* zinc-blende gallium monophosphide (F-43m), ε_biax = -2.25% in the (001) plane: PBE0@PBE theoretical band gap 2.64 eV [measured: unstrained GaP (F-43m): band gap 2.35 eV]
* silicon(IV) sulfide (SiS2) (P3221): SCAN theoretical band gap 2.85 eV
* TiZrC2 (I41/amd), on the lattice of HfZrC2: DFT-r2SCAN theoretical band gap 0.00 eV
* CZGeS (Cu2ZnGeS4) (I-42m), constrained to the Cu2ZnGeSe4 lattice: DFT-PBEsol theoretical band gap 0.00 eV [measured: unstrained Cu2ZnGeS4 (stannite, I-42m): band gap 2.25 eV (300 K, direct)]
* PbTiO3 (P4mm), +2.25% biaxial strain in the (001) plane: r2SCAN0 theoretical band gap 3.88 eV
* ordered AlP0.5Sb0.5 (P-4m2), +1.5% strain applied along the [001] axis: DFT-HSE06 theoretical band gap 1.14 eV
* B2NP (I-42d): rVV10 theoretical band gap 2.51 eV
* ordered Mg0.5Hg0.5S (P-4m2), -1% strain applied along the [001] axis: DFT-PBEsol theoretical band gap 1.05 eV
* calcium magnesium nitride (CaMg2N2) (P-3m1), ε_biax = -0.8% in the (0001) plane: DFT-HSE06 theoretical band gap 3.36 eV [measured: unstrained CaMg2N2 (trigonal P-3m1): band gap 3.2 eV (powder, 300 K, diffuse reflectance)]
* BeZnS2 (R3m), +1.5% uniaxial strain along [0001]: DFT (LDA) theoretical band gap 2.58 eV
* O3-NaRhO2 (R-3m): SCAN theoretical band gap 1.90 eV [measured: band gap 1.8 eV (298 K, UV-vis diffuse reflectance)]
* Pb2CdSTe2 (P-3m1): DFT-r2SCAN theoretical band gap 0.57 eV